crystal	space group	system	measured	method	ΔEf [eV atom⁻¹]
Ti8Si	#12	-	-	PBEsol	-0.15
Mg2Hg3Se5	#119	-	-	r²SCAN+rVV10	-0.71
zinc blende ScP	-	-	ScP (Fm-3m): formation enthalpy = -343 kJ/mol (298 K, Knudsen effusion at 1767-2209 K)	r2SCAN	-1.16
TiSnS2	R-3m	-	-	r2SCAN	-1.11
alpha-CsCl	-	nonmagnetic calculation	CsCl (Pm-3m): formation enthalpy = -103.5 kcal/mol (298.15 K)	r2SCAN	-2.24
Gd2Pt	#62	-	-	r2SCAN	-0.92
SrAuIn	#62	-	-	r2SCAN	-0.75
La2Ni2Te	P63/mmc	-	-	r²SCAN+rVV10	-0.87
Li5GaGe2O8	Pc	-	-	r2SCAN	-2.15
Ag2CdSiTeS3	#8	-	-	r2SCAN	-0.46
BiZr4Te3	Pmmn	-	-	r2SCAN	-0.89
Nb5Te4	#87	-	-	LDA	-0.42
SnGe2O6	#15	-	-	r2SCAN	-1.76
K2Si	#166	-	-	r²SCAN+rVV10	0.05
GdAG (Gd3Al5O12)	-	-	-	BEEF-vdW	-3.26
Hf2SiAs3	#115	-	-	r2SCAN	-0.80